AuAlTi2O6 (space group #25), 15 GPa; GGA-PBEsol (remark: doubtful); d_min(Al–first shell) 1.732 Å; distance from aluminum to the furthest atom in its first coordination sphere 1.842 Å
CdSMoO6, 2D form; r²SCAN; nearest-neighbor distance averaged over all atoms 1.743 Å; z_max − z_min of the atomic positions 7.718 Å; lattice parameter a 5.198 Å; average distance from the S site to its 4 nearest neighbors 1.808 Å
NbWC2 (space group #187); GGA-PBEsol (remark: doubtful); density of states at the Fermi energy 0.366 states/eV per atom; mean magnitude of the group velocity on the Fermi surface 7.023 10⁵ m/s
Li5BiO (space group #216), 8 GPa; PBE+D3(BJ)+SOC (remark: doubtful: the gap is so narrow that the bands may be inverted); direction-averaged hole mass mh (harmonic mean) 0.089 m₀
Sb (space group Pm-3m), started as P21/m; PET-MAD-S 1.6 (machine-learned potential); mean atomic volume 29.3 A^3/atom [experiment: volume 31.55 Å³/atom (diffraction)]
Mn2AsPSe6, 2D form, cell parameters taken from Mn2AsPS6; GGA-PBEsol (remark: doubtful: a control may not isolate what it is meant to, or may not be quite as described); calculated E_gap 0.00 eV
CoCu (space group #59); RPBE; ΔEf 0.12 eV/atom
Cu5CoSn2 (space group Pmm2); r²SCAN (remark: doubtful: it includes the strain energy of another functional's geometry); ΔEf 0.12 eV/atom
ZrTiSeS3O2, sheet, +2% biaxial strain in its plane; DFT-LDA; calculated E_gap 0.81 eV
B1 ScN, 10 GPa; r²SCAN; lattice parameter a 4.446 Å; density 4.457 g/cc; nearest-neighbor distance averaged over all atoms 2.223 Å; d_min(N–first shell) 2.223 Å; distance from nitrogen to the furthest atom in its first coordination sphere 2.223 Å; (V − V0)/V0 -4.220 % [experiment: ScN (B1, Fm-3m) at ambient pressure: density 4.21 g/cm³; ScN (Fm-3m) at ambient pressure: a = 4.498 Å (powder X-ray diffraction)]
WMo (space group Cmmm), -1.6% uniaxial strain along [001]; GGA-PBE; lattice parameter a 3.186 Å; lattice constant b 4.516 Å; c 4.411 Å; density 14.64 g/cc; nearest-neighbor distance averaged over all atoms 2.720 Å; d_min(Mo–first shell) 2.720 Å
Sb3AlB2P6 (space group P31m); r²SCAN; mean density of states in a window of roughly ±0.4 eV centred on EF 0.189 states/eV per atom
Co2PtNi (space group Cmmm), -0.75% uniaxial strain along [001]; EAM (force field); strain energy Es 0.370 meV atom⁻¹; uniaxial tensile stress (negative in compression) -1.291 GPa
HfWO5 (space group #107); GGA-PBEsol; mean atomic volume 19.2 A^3/atom
CdZnSSe (space group #156); DFT-LDA; mean atomic volume 22.8 A^3/atom
MgZnO2 (space group #26), ε_[100] = +3%, uniaxial; PET-MAD-S 1.6 (machine-learned potential); strain energy Es 3.896 meV atom⁻¹; uniaxial tensile stress (negative in compression) 3.483 GPa
GeSi2N4 (space group Pm), +2% biaxial strain in the (001) plane; GFN1-xTB (tight binding); calculated E_gap 3.76 eV
rock-salt NaF (space group Fm-3m); GGA-PBEsol (remark: without LO-TO splitting); highest Γ-point phonon frequency 251 cm^-1 [experiment: highest zone-centre phonon 250.5 cm⁻¹]
Cu, 2.5 GPa; GFN1-xTB (tight binding); mean atomic volume 13.5 A^3/atom [experiment: Cu (Fm-3m) at ambient pressure: volume 11.50 Å³/atom (diffraction)]
NbMo3S7Se (space group P3m1), at 8 GPa; DFT-LDA; mean density of states in a window of roughly ±0.4 eV centred on EF 0.194 states/eV per atom
β-MoGe2; PET-OMat-S (machine-learned potential); softest optical mode frequency at q = 0 (negative if unstable) 173.7 cm^-1
Co2IrNiAs2 (space group #189); DFT-LDA; total magnetic moment per atom 0.15 Bohr magnetons per atom
CuBiOTe (space group #129), +0.5% (001) biaxial strain; MACE-MPA-0 (machine-learned potential); strain energy Es 0.344 meV atom⁻¹; avg. in-plane stress (+ = tension) 0.543 GPa
Cd5HgS3Se3 (space group P3m1); MACE-MPA-0 (machine-learned potential); ΔEf -0.56 eV/atom
FeNiB2 (space group #38), ε_[100] = +0.75%, uniaxial; GGA-PBE; mean density of states in a window of roughly ±0.2 eV centred on EF 0.396 states/eV per atom; mean magnitude of the group velocity on the Fermi surface 3.403 10⁵ m/s; spin polarisation of the electronic states near the Fermi level 9.49 %; maximum local spin moment 1.170 μ_B; strain energy Es 0.459 meV atom⁻¹; uniaxial tensile stress (negative in compression) 2.252 GPa
Li2Ag4O3 (space group #164), 8 GPa; rSCAN; mean density of states in a window of roughly ±0.2 eV centred on EF 0.430 states/eV per atom
Sn2GeSi7 (space group Imm2); MS2; mean atomic volume 22.9 A^3/atom
antiperovskite Co3ZnN, NM calculation; revPBE; mean density of states in a window of roughly ±0.4 eV centred on EF 1.228 states/eV per atom
CaOsO2Se (space group #123); SevenNet-0 (machine-learned potential); mean atomic volume 16.1 A^3/atom
PtCoNiSi6 (space group #156); GGA-PBEsol; ΔEf -0.52 eV/atom
Mo3CrN4 (space group #187), P3m1-type order, 6% pairs of dissimilar atoms; PET-OMat-S (machine-learned potential); shear modulus (VRH average) 198.1 GPa; polycrystalline Young's modulus (Hill) 488.7 GPa; maximum zone-centre vibrational frequency of the computational cell 573.1 cm^-1; energy difference ΔE with respect to the P-3m1 ordered configuration -0.420 meV atom⁻¹; Poisson's ratio from the Hill-averaged bulk and shear moduli 0.234; polycrystalline longitudinal sound velocity 8.183 km/s
Sn3Ge4Si3 (space group #8); r²SCAN; ΔEf 0.09 eV/atom